First-principles data

SrBiO2Cl (space group #141), pH: 7
functional: a Pourbaix diagram (r2SCAN+rVV10, with tabulated energies of ions and oxides)
energy above the Pourbaix hull at pH = 7 and E = 0.8 V: 0.23 eV per atom
dissolved plus gaseous atom fraction on an O- and H-free basis (pH = 7, E = 0.8 V): 56 %
Pilling–Bedworth ratio for the O-containing solids formed at pH 7 and 0.8 V: 0.5

Li6AsF3 (space group #129)
functional: r2SCAN meta-GGA
density ρ: 2.36 g/cc
energy above the lowest-energy combination of other phases: 119 meV atom⁻¹
cohesive energy: 3.61 eV per atom

CrMnCo4Si2 (space group #123)
functional: DFT (PBE)
average volume per atom: 11.2 Å³/atom

potassium nonachlorodimolybdate(III) (K3Mo2Cl9) (space group #176)
functional: r2SCAN+U+rVV10
density ρ: 2.81 g/cc
energy above the lowest-energy combination of other phases: 16 meV atom⁻¹